Simulation summary

Task: estimate the r²SCAN+rVV10 result for cubic Mg3 O1 Sn1 (Pm-3m, no. 221).
Answer: computed band gap 0.00 eV

Q: What does r²SCAN+D3(BJ) give for HfZrTa2Te8 (P2/m) (+2.4% uniaxial strain along [010])?
A: The density of states within about 0.4 eV of the Fermi level is 0.431 states/eV per atom, the energy relative to the unstrained cell is 3.576 meV/atom and the uniaxial stress, positive in tension is 1.748 GPa.

Task: estimate the GGA-PBEsol result for rhombohedral Hf3 N2 (R3m, no. 160).
Answer: density of states within about 0.2 eV of the Fermi level 0.589 states/eV per atom

Q: What does PET-OMAD-S+D3(BJ) (machine-learned potential) give for Pb2HfTiO6 (I4mm) (-2% biaxial strain in the (100) plane)?
A: The volume is 12.5 Å³ per atom.

Task: estimate the r²SCAN result for tetragonal Nb1 O6 Sr2 Ti1 (P4/mmm, no. 123) (+4.5% biaxial strain in the (100) plane).
Answer: computed band gap 0.00 eV

Q: What does PET-OMat-S+D3(BJ) (machine-learned potential) give for rhombohedral Al2 As1 P1 (R3m, no. 160)?
A: The elastic constant C44 is 37.36 GPa, the Poisson's ratio (Hill average) is 0.274, the Vickers hardness (empirical estimate) is 6.471 GPa, the longitudinal speed of sound in a polycrystal is 6.673 km/s, the transverse speed of sound in a polycrystal is 3.723 km/s and the elastic Debye temperature is 444.1 K.

Q: What does GGA-PBEsol give for tetragonal B2 Co1 Fe1 (I-4m2, no. 119) (-0.5% uniaxial strain along [100])?
A: The lattice constant c is 14.59 Å, the density is 7.360 g/cm³, the mean distance to the nearest neighbour is 1.941 Å, the shortest distance from B to its first shell of neighbours is 1.793 Å, the longest distance from B to its first shell of neighbours is 1.799 Å and the mean transverse strain is 0.158 %.

Q: What does PET-OMat-S (machine-learned potential) give for trigonal Cd3 Te4 Zn1 (P3m1, no. 156)?
A: The formation energy is -0.45 eV per atom.

Task: estimate the MACE-MPA-0 (machine-learned potential) result for orthorhombic Hf1 Nb1 O8 Ta2 (Imm2, no. 44).
Answer: shear modulus (Hill average) 74.12 GPa, Young's modulus (Hill average) 201.2 GPa, Poisson's ratio (Hill average) 0.357, longitudinal speed of sound in a polycrystal 6.240 km/s, transverse speed of sound in a polycrystal 2.940 km/s and elastic Debye temperature 426.9 K

Task: estimate the HSE06 result for rhombohedral C1 Ge1 (R-3m, no. 166) (at 6 GPa).
Answer: computed band gap 0.83 eV

Task: estimate the LDA result for tetragonal Ga1 Ni5 Zn4 (P4/m, no. 83).
Answer: density of states within about 0.2 eV of the Fermi level 0.534 states/eV per atom

Q: What does GGA-PBEsol give for cubic SrRuO3 (Pm-3m, no. 221) (at 5 GPa)?
A: The volume is 11.6 Å³ per atom.
In the lab, SrRuO3 (Pnma) at ambient pressure shows a volume of 12.08 Å³/atom (diffraction).

Task: estimate the MACE-MPA-0 (machine-learned potential) result for monoclinic Hf1 O4 Zr1 (Pc, no. 7).
Answer: volume 12.0 Å³ per atom

Task: estimate the GGA-PBEsol result for tetragonal Co1 Fe2 Ni1 (P4/mmm, no. 123).
Answer: volume 10.8 Å³ per atom

Q: What does GGA-PBEsol give for tetragonal Ca1 O4 Sc1 Y1 (I4mm, no. 107)?
A: The computed band gap is 3.36 eV.

Q: What does GGA-PBEsol give for VAlS3 (R32)?
A: The density is 3.439 g/cm³, the mean distance to the nearest neighbour is 2.378 Å, the lattice constant a is 6.009 Å, the lattice constant c is 16.13 Å and the mean distance from the S site to its 4 nearest neighbours is 2.398 Å.